AlBNP (C2/m, monoclinic), at 10 GPa | rev-vdW-DF2 | average volume per atom 12 Å³ per atom
Co5Ir (P4/mmm, tetragonal) | MACE-MPA-0 (machine-learned potential) | average volume per atom 12 Å³ per atom
Zr6MnAu (Fmmm) | r2SCAN | average volume per atom 21 Å³ per atom
Sr6Pt2Au (P-31m, trigonal), biaxial ε∥ = +1.2%, (0001) plane | PET-MAD-S 1.6 (machine-learned potential) | average volume per atom 40 Å³ per atom
rock-salt NbC (Fm-3m), -1.6% biaxial strain in the (110) plane | MS-PBEl | average volume per atom 11 Å³ per atom [experiment: unstrained NbC (Fm-3m): volume 11.16 Å³/atom (diffraction)]
Cs2InBiI6 (Fm-3m, cubic), biaxial ε∥ = -3%, (111) plane | PBEsol | average volume per atom 47 Å³ per atom
SnGe (C2/m, monoclinic) | PBEsol | average volume per atom 23 Å³ per atom
Cu3Au-type PtNi3, biaxial ε∥ = +1%, (111) plane | MEAM (force field) | average volume per atom 12 Å³ per atom
PtRhNiAl3 (I4/mmm) | r2SCAN | average volume per atom 13 Å³ per atom
CoPd2NiSi4 (Pm, monoclinic), biaxial ε∥ = -3%, (001) plane | PBEsol | average volume per atom 13 Å³ per atom
TaVAl6 (Cmmm, orthorhombic) | PBEsol | average volume per atom 15 Å³ per atom
PdZn2 (C2/m, monoclinic) | MACE-MPA-0 (machine-learned potential) | average volume per atom 14 Å³ per atom
K5AuBi2 (R-3m, rhombohedral) | r2SCAN | average volume per atom 39 Å³ per atom
stannite Cu2CdSnTe4 | r2SCAN | average volume per atom 30 Å³ per atom
Mn5CoIn6 (Immm, orthorhombic) | HSE12s (remark: doubtful) | average volume per atom 23 Å³ per atom
CuHg2GaS4 (Aem2, orthorhombic) | SevenNet-l3i5 (machine-learned potential) | average volume per atom 23 Å³ per atom